Computed values

Compound & Symmetry & System & Theory & Remark & Result & measured \\
\hline
pyrochlore Y2Zr2O7 & - & +2.4% [001] uniaxial strain & hybrid DFT (HSE06) & - & calculated smallest direct gap 4.467 eV; energy relative to the unstrained cell 6.078 meV/atom; uniaxial stress, positive in tension 6.478 GPa & - \\
monoclinic ordered In0.75Al0.25P0.5As0.5 & Cm & - & hybrid DFT (HSE06) & - & calculated smallest direct gap 1.403 eV & - \\
monoclinic Sr2SnCl8 & C2/m & - & hybrid DFT (HSE06) & - & calculated smallest direct gap 3.404 eV; hole mass (harmonic mean over directions) 1.313 m_e; median energy of the optical transitions 10.25 eV & - \\
AgH2OCl & Pmma & - & DFT (r2SCAN) & - & calculated smallest direct gap 2.019 eV & - \\
monoclinic TiZr2S5Se & Cm & -1.5% biaxial strain parallel to (001) & HSE06+D3(BJ) & - & calculated smallest direct gap 1.290 eV; median energy of the optical transitions 4.061 eV & - \\
rhombohedral NaLuSe2 & R-3m & with the lattice vectors of NaGdSe2 & PBEsol+SOC & - & calculated smallest direct gap 2.537 eV & - \\
rock-salt SnTe & Fm-3m & - & DFT (r2SCAN) & doubtful: the gap is so narrow that the bands may be crossed or inverted & calculated smallest direct gap 0.133 eV & band gap 0.18 eV (rock salt) \\
cubic Mg2C & Fm-3m & -0.75% biaxial strain parallel to (001) & DD-r2SCANH & - & calculated smallest direct gap 2.680 eV & - \\
triclinic C8H26Al2N4 & P-1 & +2% (001) biaxial strain, out-of-plane dimension fixed & DFT (LDA) & - & calculated smallest direct gap 3.511 eV & - \\
BaTa2Se2S4 & Cm & at 0.5 GPa & evGW0@r2SCAN & - & calculated smallest direct gap 2.184 eV & - \\
monoclinic Na2CdGeSe3Te & Cm & with the lattice vectors of Ag2CdGeSe3Te & hybrid DFT (HSE06) & - & calculated smallest direct gap 1.840 eV & - \\
monoclinic Sc6S2Se2Te5 & C2/m & P = 1 GPa & HSE06+D3 & - & calculated smallest direct gap 1.378 eV & - \\
monoclinic Ta2O5 & C2/m & -0.75% biaxial strain parallel to (010) & DD-RSH-CAM & - & calculated smallest direct gap 6.397 eV & unstrained Ta2O5 (Amm2): band gap 4.0 eV (powder, diffuse reflectance) \\
rhombohedral B3N2As & R32 & - & r2SCAN+rVV10 & - & calculated smallest direct gap 1.923 eV & - \\
rhombohedral RbBaCl3 & R-3 & - & DD-r2SCANH & - & calculated smallest direct gap 8.678 eV & - \\
Co2WSi3 & P-4m2 & -0.8% biaxial strain in the (001) plane & hybrid DFT (HSE06) & - & calculated smallest direct gap 0.805 eV; energy relative to the unstrained cell 2.236 meV/atom; mean in-plane stress, positive in tension -3.277 GPa & - \\
tetragonal CO2 & P4_2/mnm & P = 1 GPa & DFT (LDA) & - & calculated smallest direct gap 7.259 eV & - \\
CdZn2SeTe2 & P3m1 & -0.75% uniaxial strain along [11-20] & hybrid DFT (HSE06) & - & calculated smallest direct gap 0.984 eV; energy relative to the unstrained cell -0.118 meV/atom; uniaxial stress, positive in tension -0.415 GPa & - \\
theta-Al2O3 & C2/m & [100], [010] shear strain component = +2.25% & hybrid DFT (HSE06) & - & calculated smallest direct gap 6.882 eV; hole mass (harmonic mean over directions) 4.229 m_e; energy relative to the unstrained cell 1.934 meV/atom; shear stress 2.975 GPa & unstrained Al2O3 (α (sapphire), R-3c): band gap 8.8 eV \\
cubic NaBaZnSb & F-43m & - & DFT (LDA) & - & calculated smallest direct gap 0.758 eV & - \\
monoclinic Cu4Al2InBS8 & C2 & +0.5% biaxial strain parallel to (001) & SCAN & - & calculated smallest direct gap 1.723 eV & - \\
orthorhombic ordered Ga0.5Al0.5P0.5Sb0.5 & Pmc2_1 & with the lattice vectors of GaAlAsSb & DFT-PBEsol & doubtful: the gap is so narrow that the bands may be crossed or inverted & calculated smallest direct gap 0.093 eV & - \\
monoclinic InAl3BP5 & Cm & - & GW (G0W0@HSE06) & - & calculated smallest direct gap 2.127 eV & - \\
orthorhombic Ga2AlN2P & Imm2 & +0.5% biaxial strain parallel to (010) & B1WC & - & calculated smallest direct gap 1.274 eV; median energy of the optical transitions 6.969 eV & - \\
monoclinic C7H3IN4 & P2_1 & P = 1.5 GPa & DFT (LDA) & - & calculated smallest direct gap 2.377 eV & - \\
hexagonal LiSe & P6_3/mmc & - & DFT (r2SCAN) & - & calculated smallest direct gap 0.545 eV & - \\
orthorhombic Sr2Cu2O5 & Pbam & -1.2% [100] uniaxial strain & HSEsol & doubtful & calculated smallest direct gap 0.720 eV & - \\
monoclinic PbN3Br & P2_1/m & - & r2SCANh & - & calculated smallest direct gap 3.921 eV; median energy of the optical transitions 6.177 eV & - \\
triclinic C6H4F4Br2P2 & P-1 & P = 1.5 GPa & r2SCAN+rVV10+SOC & - & calculated smallest direct gap 3.233 eV & - \\
tetragonal ordered In0.2Al0.8As0.8Sb0.2 & I-4m2 & +0.8% biaxial strain parallel to (001) & DFT-PBEsol & - & calculated smallest direct gap 0.826 eV & - \\
orthorhombic Ni2Se3 & Cmcm & - & hybrid DFT (HSE06) & - & calculated smallest direct gap 1.464 eV; median energy of the optical transitions 3.402 eV & - \\
Ba2LaNbO6 & C2/m & -1.5% uniaxial strain along [010] & hybrid DFT (HSE06) & - & calculated smallest direct gap 4.745 eV; energy relative to the unstrained cell 1.814 meV/atom; uniaxial stress, positive in tension -2.239 GPa & - \\